Simulation summary

compound & space group & system & theory & remark & result & expt. \\
\hline
Hg2MgSe3 & Cmc21, #36 & - & hybrid DFT (HSE06) & - & atomic volume 28.4 Å^3/atom & - \\
B2 ruthenium aluminide & Pm-3m, #221 & sheared by +3% between the [001] and [110] axes & hybrid DFT (HSE06) & - & calculated band gap 0.00 eV & unstrained RuAl (Pm-3m): band gap 0 eV (metallic, no gap) \\
Sn2CdMgP2As2 & P1, #1 & - & MGGAC & - & harmonic mean of the directional hole effective masses 0.299 mₑ & - \\
Zr2ZnIn & Cmmm & - & HSEsol+SOC & - & calculated band gap 0.00 eV & - \\
Li3PSe3S & Cm, #8 & - & rev-vdW-DF2 & - & harmonic mean of the directional hole effective masses 0.994 mₑ & - \\
Bi2In2PdAg & F222, #22 & - & r²SCAN+SOC & - & atomic volume 23.8 Å^3/atom & - \\
ZnCuLa2N & P4/mmm, #123 & - & hybrid DFT (HSE06) & - & bulk modulus K 80 GPa & - \\
LiGaC & F-43m & - & TM & - & calculated minimum direct band gap 1.941 eV & - \\
Mo4W3Ta & Pmmm, #47 & +0.75% isotropic strain within the (100) plane & DFT (r2SCAN) & - & unit-cell parameter a 3.165 Å; b lattice parameter 4.515 Å; unit cell dimension c 9.036 Å; density ρ 14.35 g/cm³; avg. NN distance rNN 2.741 Å; min. W–1NN distance 2.722 Å & - \\
TiNa2K2Te4 & C222, #21 & under biaxial strain of +2% in the (100) plane, other dimensions fixed & HISS & - & calculated minimum direct band gap 2.626 eV; energy difference ΔE with respect to the unstrained lattice 1.572 meV atom⁻¹; mean biaxial stress (tension positive) 0.290 GPa & - \\
ZnAuTa2 & P4/mmm, #123 & - & DFT (PBEsol) & - & atomic volume 16.2 Å^3/atom & - \\
Na2RbOCl & P4/mbm, #127 & - & DFT (PBEsol) & doubtful & harmonic mean of the directional hole effective masses 1.264 mₑ & - \\